First-principles data

When SnTaO4 (tin tantalum oxide) [C2/c] is calculated with r2SCAN+rVV10, the calculated Eg is 1.57 eV.

When CdAl2SnAs4 [I-4] is calculated with r2SCAN+rVV10, the calculated Eg is 0.87 eV.

We ran DFT (r2SCAN) on Fe5CoPd2N2 (iron cobalt palladium nitride) [I4/mmm] and found that its calculated Eg is 0.00 eV.

We ran hybrid DFT (HSE06) on Cs2BaBr4 [I-42d] and found that its calculated Eg is 5.39 eV.

We ran hybrid DFT (HSE06) on Ge3N4 [Pnma] and found that its calculated Eg is 3.05 eV.

We ran r2SCAN+rVV10 on ArSe2 [P2_1] and found that its calculated Eg is 1.36 eV.

We ran r2SCAN+U on CuCo2O3 [P63mc] and found that its calculated Eg is 1.53 eV.

When BiCdO2Br [I4mm] is calculated with hybrid DFT (HSE06), the calculated Eg is 2.64 eV. In experiments on BiCdO2Br (alloy, I4/mmm), the band gap is 2.76 eV (nanostructure, diffuse reflectance).

We ran DFT (r2SCAN) on ZrRuO4 [Cmmm] and found that its calculated Eg is 0.37 eV.

When YBiIrSe5 (yttrium bismuth iridium selenide) [C2/m] is calculated with r2SCAN+rVV10, the calculated Eg is 0.79 eV.

When BN [R3m] is calculated with DD-r2SCANH, the calculated Eg is 8.14 eV. As measured, BN (hexagonal, P63/mmc) has a band gap of 6.4 eV (approximate).

We ran DFT (r2SCAN) on DyVO4 [I41/a] (remark: 4f levels left out) and found that its calculated Eg is 3.13 eV. In the lab, DyVO4 (I41/amd) shows a band gap of 3.65 eV (powder, diffuse reflectance).

We ran hybrid DFT (HSE06) on Ni2Ge3O6(CO3)2 [C2/m] and found that its calculated Eg is 4.33 eV.

We ran hybrid DFT (HSE06) on Hg2CdO2 (mercury cadmium oxide) [R-3m] and found that its calculated Eg is 1.38 eV.

We ran r2SCAN+U on double perovskite Gd2NiMnO6 and found that its calculated Eg is 2.06 eV.

When SnS2 (tin sulfide) [P6_3/mmc] is calculated with hybrid DFT (HSE06), the calculated Eg is 0.98 eV. In experiments on SnS2 (hexagonal, P-3m1), the band gap is 2.22 eV (300 K).

When LiFe21O32 (lithium iron oxide) [C2] is calculated with r2SCAN+U, the calculated Eg is 1.89 eV.

When Li2Tc4O9 [P-3c1] is calculated with hybrid DFT (HSE06), the calculated Eg is 2.81 eV.

We ran r2SCAN+U on NiTcO3 [R-3] and found that its calculated Eg is 1.82 eV.

When Ni2MoO5 [P-1] is calculated with r2SCAN+U, the calculated Eg is 1.87 eV.

We ran DFT (r2SCAN) on CdGa2O2 (cadmium gallium oxide) [Pbca] and found that its calculated Eg is 1.18 eV.

When SiBi [P6_3/mmc] is calculated with DFT (r2SCAN), the calculated Eg is 0.57 eV.

We ran hybrid DFT (HSE06) on FeZnP2 [P63/mmc] and found that its calculated Eg is 0.00 eV.

When BaV2O2F8 [P622] (start: r²SCAN) is calculated with GW (G0W0@r2SCAN), the calculated Eg is 7.99 eV.

When ordered Cd2AsI0.5Br0.5 [I-42m] is calculated with hybrid DFT (HSE06), the calculated Eg is 1.35 eV.

When BaSrY2S5 (barium strontium yttrium sulfide) [Pnma] is calculated with DFT (r2SCAN), the calculated Eg is 2.07 eV.

When CoO(OH) [Pnma] is calculated with hybrid DFT (HSE06), the calculated Eg is 4.00 eV.

We ran HSEsol on Cs2SbICl5 [P4/mmm] and found that its calculated Eg is 0.85 eV.

We ran hybrid DFT (HSE06) on NaHgAs (sodium mercury arsenide) [P4/nmm] and found that its calculated Eg is 0.00 eV.

When PbF3 (lead fluoride) [Fm-3m] is calculated with r2SCAN+rVV10, the calculated Eg is 0.00 eV.

We ran r2SCAN+U on PdTiO2 (palladium titanium oxide) [I-4] and found that its calculated Eg is 0.00 eV.

We ran hybrid DFT (HSE06) on MnTeCl6 [Pnn2] and found that its calculated Eg is 3.09 eV.